Crystal & Symmetry & Case & Functional & Remark & Result & experimental value \\
\hline
Ti₄PbGe & P-6m2 & - & r2SCAN+SOC & doubtful: it includes the strain energy of another functional's geometry & energy of mixing from Ti2Ge and Ti2Pb in the P63/mmc structure 53.41 meV/atom & - \\
PbSe & I4/mmm & pressure: 2 GPa & rVV10 & - & volume 30.2 Å³ per atom & PbSe (Fm-3m) at ambient pressure: volume = 28.71 Å³/atom (diffraction) \\
Ga₂Al₃N₅ & Imm2 & - & PET-OMat-S (machine-learned potential) & - & formation energy -1.07 eV per atom & - \\
PbHg₄Se₄Te & I-4m2 & at the lattice parameters of CdHg₄Se₄Te & r2SCAN meta-GGA & without LO-TO splitting & highest zone-center phonon frequency 175 cm⁻¹ & - \\
MgHgSi₂As₃P & P1 & - & r2SCAN meta-GGA & without LO-TO splitting & highest zone-center phonon frequency 453 cm⁻¹ & - \\
Ga2AlP2As & P-3m1 & - & PET-OMat-S (machine-learned potential) & - & volume 17.7 Å³ per atom & - \\
Ba₂CuNiO₄ & C2/m & under biaxial strain of -3% in the (001) plane & SCAN0 & - & largest spin moment on one atom 0.680 μB & - \\
Ti5Pt3 & Im-3m & on the lattice of Ti5Rh3 & HSE12 & - & calculated band gap 0.00 eV & - \\
CsK₃Au₂Bi₂ & Pm & - & r2SCAN meta-GGA & - & mean electron effective mass 0.29 electron masses & - \\
AgBa₂ReO₆ & Fm-3m & - & SCAN & - & volume 15.0 Å³ per atom & - \\
TiNbO₄ & Cmmm & - & r2SCAN meta-GGA & - & lowest optical phonon at the zone centre (negative if imaginary) 119.4 cm⁻¹ & - \\
AgIn₄AlSe₈ & P-42m & - & GGA-PBEsol & - & mean electron effective mass 0.10 electron masses & - \\
MnFeAl & Fmm2 & - & PBEsol+DMFT & - & largest lasting moment of a d shell in the paramagnet 0.716 μB; largest instantaneous moment of a d shell 2.126 μB; mass enhancement of the quasiparticles 1.855 & - \\
KHgInBr₆ & P312 & - & rVV10 & - & calculated band gap 1.92 eV & - \\
Y₄Hf₃ZrP₄ & C2/m & - & r2SCAN meta-GGA & - & density of states within about 0.4 eV of the Fermi level 0.804 states/eV per atom & - \\
BN & F-43m & +3.6% axial strain along [111] at fixed cross-section & HSE06 hybrid DFT & - & calculated smallest direct gap 9.383 eV & BN (hexagonal (layered), P63/mmc): smallest direct gap = 6.42 eV (film, 300 K, photocurrent excitation spectroscopy) \\